Calculated properties

compound  space group  case  theory  remark  result  measured
tetragonal ordered Cs0.5Rb0.5CaAs  P4mm, #99  -  DFT-LDA  -  hole mass (harmonic mean over directions) 0.711 m_e  -
La5LiS8  I-4  -  r2SCAN meta-GGA  -  formation energy -2.42 eV per atom  -
zinc-blende gallium mononitride  F-43m, #216  -  Tersoff (force field)  -  energy relative to the wurtzite structure 0.000 meV/atom  -
delafossite PdCoO2  R-3m  +1.5% uniaxial strain along [0001]  DFT (PBEsol)  doubtful: two programs disagree under PBEsol  Drude plasma energy (along c) 0.436 eV; resistivity times mean free path, ρλ (along c) 1054 10⁻¹⁶ Ω m²  PdCoO2 (R-3m): plasma energy 0.285 eV (along c, at room temperature, from a fit to reflectance spectra, on a single crystal)
tetragonal GaNbO4 (gallium orthoniobate)  I-4, #82  -  PET-OMAD-S (machine-learned potential)  -  lowest optical phonon at the zone centre (negative if imaginary) 16.83 cm⁻¹  -
orthorhombic Ti4NiPd  Cmmm, #65  on the lattice of Ti4PdAu  HSE06 hybrid DFT  without LO-TO splitting  highest zone-center phonon frequency 304 cm⁻¹  -
2H-zinc monosulfide  -  +1.5% shear strain between [0001] and [1-100]  r2SCAN meta-GGA  without LO-TO splitting  highest zone-center phonon frequency 339 cm⁻¹  unstrained ZnS (F-43m): highest zone-centre phonon 278 cm⁻¹ (at 16 K, by Raman scattering)
tetragonal RbCl2  I4/mmm, #139  -  DD-RSH-CAM  -  calculated band gap 6.61 eV  -
monoclinic Ba2Nb2O7  C2/m, #12  -  HSE06 hybrid DFT  -  calculated smallest direct gap 5.910 eV  -
V2W3C5  Amm2  -  r2SCAN meta-GGA  -  volume 10.0 Å³ per atom  -
rhombohedral Ba3PtAu2As3  R32, #155  -  r2SCAN meta-GGA  -  formation energy -1.11 eV per atom  -
monoclinic Ba2CdGa2O6  C2/m, #12  -  DFT (PBEsol)  -  volume 15.8 Å³ per atom  -